Computed values

crystal & symmetry & system & method & remark & result & experiment \\
\hline
tetragonal Mo₃Nb & P4/mmm & - & GGA-PBEsol & - & DOS near E_F (about ±0.2 eV) 0.515 states/eV per atom; Fermi velocity averaged over the Fermi surface 7.188 10⁵ m/s; Hill shear modulus 111.3 GPa; modulus of elasticity (Hill average) 291.8 GPa; elastic modulus C11 396.1 GPa; elastic modulus C12 221.3 GPa & - \\
tetragonal Nb₂TaTiC₄ & I-4m2 & - & PW91 & - & DOS near E_F (about ±0.2 eV) 0.330 states/eV per atom & - \\
YAl2Si2 & P-3m1 & - & DFT-LDA & - & DOS near E_F (about ±0.2 eV) 0.328 states/eV per atom & - \\
rhombohedral Al₂PAs & R-3m & - & GGA-PBEsol & - & DOS near E_F (about ±0.2 eV) 0.312 states/eV per atom; Fermi velocity averaged over the Fermi surface 7.204 10⁵ m/s; Hill shear modulus 49.07 GPa; modulus of elasticity (Hill average) 126.2 GPa; elastic modulus C11 161.3 GPa; elastic modulus C12 63.83 GPa & - \\
D022-TiGa3 & I4/mmm & -0.5% biaxial strain in the (001) plane & DFT-LDA & - & DOS near E_F (about ±0.2 eV) 0.349 states/eV per atom; Fermi velocity averaged over the Fermi surface 5.630 10⁵ m/s; E_strain 0.567 meV atom⁻¹; average of the two in-plane principal stresses (tension taken as positive) -1.513 GPa & - \\
WC-type MoP & - & +4.5% (10-10) biaxial strain & GGA-PBEsol & - & DOS near E_F (about ±0.2 eV) 0.421 states/eV per atom; Fermi velocity averaged over the Fermi surface 5.896 10⁵ m/s; ħω_p (directional average) 5.314 eV; direction-averaged resistivity scaling figure of merit (ρ_0λ) 11.29 10⁻¹⁶ Ω m²; E_strain 78.78 meV atom⁻¹; average of the two in-plane principal stresses (tension taken as positive) 18.69 GPa & - \\
fcc Al & - & +0.5% (110) biaxial strain & GGA-PBEsol & - & DOS near E_F (about ±0.2 eV) 0.406 states/eV per atom; Fermi velocity averaged over the Fermi surface 14.34 10⁵ m/s; ħω_p (directional average) 12.38 eV; direction-averaged resistivity scaling figure of merit (ρ_0λ) 5.088 10⁻¹⁶ Ω m² & unstrained Al (Fm-3m): plasma energy 15.2 eV (from fit of measured dielectric function to free-electron model, optical), product of resistivity and mean free path 7.6 10⁻¹⁶ Ω m² (single crystal, by Fuchs' model, residual resistivity against thickness) \\
hexagonal W & P6/mmm & - & AM05 & - & DOS near E_F (about ±0.2 eV) 1.278 states/eV per atom; Fermi velocity averaged over the Fermi surface 3.771 10⁵ m/s & - \\
tetragonal TaMoCN & P4/mmm & - & DFT-LDA & - & DOS near E_F (about ±0.2 eV) 0.595 states/eV per atom; Fermi velocity averaged over the Fermi surface 5.686 10⁵ m/s & - \\
hexagonal NiTe & - & - & GGA-PBE & - & DOS near E_F (about ±0.2 eV) 0.633 states/eV per atom; Fermi velocity averaged over the Fermi surface 4.742 10⁵ m/s & - \\
α-NiS & - & - & GGA-PBEsol & - & DOS near E_F (about ±0.2 eV) 0.621 states/eV per atom; Fermi velocity averaged over the Fermi surface 3.673 10⁵ m/s; ħω_p (directional average) 4.681 eV; intraband plasma energy for polarisation parallel to the basal plane 4.042 eV; c-axis Drude plasma frequency 5.751 eV; direction-averaged resistivity scaling figure of merit (ρ_0λ) 10.37 10⁻¹⁶ Ω m² & - \\
alpha′-Ag3In & Pm-3m & at 2.5 GPa & r2SCAN+D3(BJ) & doubtful & DOS near E_F (about ±0.2 eV) 0.276 states/eV per atom & - \\
cubic ReW & Pm-3m & - & optB86b-vdW & - & DOS near E_F (about ±0.2 eV) 0.890 states/eV per atom; ħω_p (directional average) 8.490 eV; direction-averaged resistivity scaling figure of merit (ρ_0λ) 4.956 10⁻¹⁶ Ω m² & - \\
WRuSi & F-43m & - & LDA+SOC & doubtful & DOS near E_F (about ±0.2 eV) 0.089 states/eV per atom & - \\
AuAgIn & F-43m & - & GGA-PBE & - & DOS near E_F (about ±0.2 eV) 0.400 states/eV per atom; Fermi velocity averaged over the Fermi surface 10.94 10⁵ m/s & - \\
tetragonal Ta₃W & P4/mmm & at the lattice parameters of WMo₃ & GGA-PBE & - & DOS near E_F (about ±0.2 eV) 0.890 states/eV per atom; Fermi velocity averaged over the Fermi surface 6.586 10⁵ m/s & - \\